Crystal & Symmetry & System & observed & Method & Remark & Result \\
\hline
trigonal SnRu$_{3}$Ti$_{2}$ & P$\bar{3}$m1 & - & - & DFT-PBEsol & - & calculated direct band gap 0.542 eV \\
tetragonal Ga$_{2}$ScLa & P4/mmm & +1% uniaxial strain along [001] & - & HISS & - & cell volume per atom 22.6 Å^3/atom \\
rhombohedral ordered Na$_{0.8}$Li$_{0.2}$I & R$\bar{3}$m & - & - & DFT-r2SCAN & - & cell volume per atom 32.4 Å^3/atom \\
Zn5S3Te2 & R3m & - & - & PET-OMAD-S (machine-learned potential) & without LO-TO splitting & maximum zone-center phonon frequency (no LO-TO splitting) 329 cm⁻¹ \\
rhombohedral ordered Ga$_{0.8}$Al$_{0.2}$P$_{0.4}$As$_{0.6}$ & R3m & - & - & DFT-HSE06 & - & cell volume per atom 21.9 Å^3/atom \\
orthorhombic Ni$_{2}$Al$_{3}$ & Immm & +2% biaxial strain in the (100) plane & - & optB88-vdW & - & density of states within about 0.2 eV of the Fermi energy 0.433 states/eV per atom \\
SrCaO2 & R-3m & - & - & LDA (VWN) & - & harmonic mean of the directional hole effective masses 0.806 mₑ \\
monoclinic BiTeS & C2/m & +3.6% uniaxial strain along [010] & - & DFT-PBEsol & doubtful & longest S bond length in the first coordination shell 2.993 Å \\
cubic calcium dihydride & Fm$\bar{3}$m & - & - & DFT-r2SCAN & - & speed of sound (shear waves, polycrystal) 4.415 km s⁻¹; θ$_{D}$ from elastic constants 612.9 K \\
tetragonal Cu$_{2}$RhSc & I4/mmm & - & - & DFT-PBEsol & - & directionally averaged resistivity–mean free path product 18.99 10⁻¹⁶ Ω m²; in-plane ρλ product 21.76 10⁻¹⁶ Ω m²; (ρλ)_c 15.14 10⁻¹⁶ Ω m²; Poisson's ratio (Voigt–Reuss–Hill average) 0.311; polycrystalline longitudinal sound velocity 5.384 km s⁻¹; speed of sound (shear waves, polycrystal) 2.817 km s⁻¹ \\
orthorhombic ordered Mn$_{2}$Ga$_{0.5}$Al$_{0.5}$ & Cmmm & -2.4% biaxial strain in the (001) plane & - & SCAN+rVV10 & - & density of states within about 0.2 eV of the Fermi energy 0.970 states/eV per atom \\
tetragonal calcium tungsten oxide & - & - & volume = 13.03 Å³/atom (diffraction) & PET-OMat-S (machine-learned potential) & - & cell volume per atom 13.6 Å^3/atom \\
rhombohedral RhCsTe$_{2}$ & R$\bar{3}$m & - & - & DFT-r2SCAN & - & formation energy per atom -0.72 eV atom⁻¹ \\
hexagonal barium monoaluminate & P6$_{3}$22 & +1.8% shear strain between [1-100] and [0001] & BaAl2O4 (P63): optical gap = 6.5 eV (roughly, at 10 K, by ultraviolet excitation spectroscopy, on a powder) & optB88-vdW & - & calculated band gap 3.98 eV \\
monoclinic ordered Mg$_{0.5}$Zn$_{0.25}$Cd$_{0.25}$Te & Pm & +1.2% biaxial strain in the (001) plane & - & DFT-r2SCAN & - & a 7.509 Å; cell length b 4.565 Å; cell length c 7.758 Å; crystallographic density D$_{x}$ 4.601 g/cm3; mean nearest-neighbour distance 2.744 Å; distance from cadmium to the closest atom in its first coordination shell 2.832 Å \\
rhombohedral CuCo$_{3}$Ta$_{2}$ & R$\bar{3}$m & - & - & DFT-PBEsol & - & cell volume per atom 12.4 Å^3/atom \\